{"compound": "trigonal BaSr2ZrAl2O9", "space_group": "P-3m1", "system": "biaxially strained by -1% in the (0001) plane", "method": "PET-OMat-S (machine-learned potential)", "remark": "without LO-TO splitting", "highest zone-center phonon frequency [cm⁻¹]": 759}
{"compound": "Ge3Si2C", "space_group": "P3m1", "system": "+2.4% biaxial strain in the (11-20) plane", "method": "HSE06", "theoretical band gap [eV]": 0.00}
{"compound": "cubic ZrRhCoAl", "space_group": "F-43m", "method": "vdW-DF2", "remark": "not the ground state", "net magnetic moment [μB per atom]": 0.25}
{"compound": "rhombohedral MgZnSe2", "space_group": "R-3m", "method": "SCAN+rVV10", "volume [Å³ per atom]": 19.4}
{"compound": "MgCdPb2P4", "space_group": "I-4", "method": "PET-OMat-S+D3(BJ) (machine-learned potential)", "formation energy [eV per atom]": 0.05}
{"compound": "cubic Cu3AsS4", "space_group": "P-43m", "method": "r2SCAN+D4", "density of states within about 0.4 eV of the Fermi level [states/eV per atom]": 0.325}
{"compound": "tetragonal Ti2Si", "space_group": "I4/mcm", "method": "HSE06", "density of states within about 0.2 eV of the Fermi level [states/eV per atom]": 0.341}
{"compound": "rhombohedral Cs2KAl3Bi3H3", "space_group": "R3", "method": "WC", "energy of mixing from CsAlBiH and KAlBiH in the P3m1 structure [meV/atom]": 1.992}
{"compound": "tetragonal Cs2TiIBr4Cl", "space_group": "I4mm", "method": "HSE06", "remark": "doubtful: it includes the strain energy of another functional's geometry", "energy of mixing from Cs2TiBr4Cl2 and Cs2TiI2Br4 in the I4/mmm structure [meV/atom]": 1.684}
{"compound": "cubic titanium disulfide", "experiment": "TiS2 (C2/m): volume 39.12 Å³/atom (diffraction)", "method": "GFN1-xTB (tight binding)", "volume [Å³ per atom]": 18.8}
{"compound": "tetragonal ScLi2Sb", "space_group": "P4/mmm", "method": "PBEsol", "formation energy [eV per atom]": -0.56}
{"compound": "tetragonal Ga2AsSb", "space_group": "P-4m2", "system": "biaxially strained by +1.5% in the (001) plane", "experiment": "unstrained GaAs0.5Sb0.5 (alloy, F-43m): band gap 0.81 eV", "method": "B1WC", "theoretical smallest direct gap [eV]": 0.587}